Simulation summary

CsRbPtCl$_{4}$Br$_{2}$ in No. 119 by MS-PBEl -> mean electron mass 0.68 m_e
FeMnCo$_{2}$Pt$_{8}$ in No. 162 by MACE-MPA-0 (machine-learned potential) -> bulk modulus 233 GPa
Ta$_{2}$W$_{3}$ in No. 166, ε_[0001] = -3%, uniaxial by vdW-DF-cx -> volume 16.3 Å³/atom
HfMnRhFe in P4222 by r2SCAN meta-GGA (remark: doubtful: it includes the strain energy of another functional's geometry) -> energy relative to the F-43m order 34.61 meV/atom
TaIr$_{3}$O$_{8}$ in No. 148 by HSE06 hybrid DFT (remark: doubtful: it includes the strain energy of another functional's geometry) -> energy of formation -1.22 eV/atom
Pb3SnSeTe2S in Fmm2 by PET-OMat-S (machine-learned potential) -> energy of formation -0.43 eV/atom
SnGeCSi$_{5}$ in No. 16 by r2SCAN meta-GGA -> longest distance from Si to its first shell of neighbours 2.365 Å
NbV$_{2}$Ge in No. 40 by DFT (PBEsol) -> lowest optical phonon at the zone centre (negative if imaginary) 109.4 cm⁻¹
Ag3HfBr7 in Cm by DFT-LDA -> calculated band gap 2.13 eV
In$_{3}$Ga$_{4}$SbAs$_{6}$ in No. 8, (001) plane strained biaxially by +1% by HSE06 hybrid DFT -> calculated band gap 0.27 eV
face-centered cubic argon by DFT-LDA -> calculated smallest direct gap 8.108 eV; vs experimental value: band gap 14.15 eV
monoclinic silver carbonate by PET-MAD-S 1.6 (machine-learned potential) -> volume 12.5 Å³/atom; vs experimental value: volume 12.57 Å³/atom (diffraction)
alpha-tungsten trioxide in No. 130 by DFT (PBEsol) (remark: doubtful: the cell's symmetry or starting geometry may have kept it from a lower structure) -> calculated band gap 0.55 eV; vs experimental value: WO3 (P21/c): band gap 2.7 eV (n-type)
Au$_{5}$SnSb in No. 123 by r2SCAN meta-GGA -> energy of formation 0.05 eV/atom
Cu2ZnGeS4 in Ama2, +0.75% biaxial strain in the (100) plane by r2SCAN meta-GGA -> longest distance from S to its first shell of neighbours 2.503 Å, strain normal to the (100) plane -0.785 %
AgMnSi in No. 129 by DFT-LDA -> density of states within about 0.2 eV of the Fermi level 0.441 states/eV per atom, spin polarisation near the Fermi level -42.26 %, largest spin moment on one atom 2.003 μB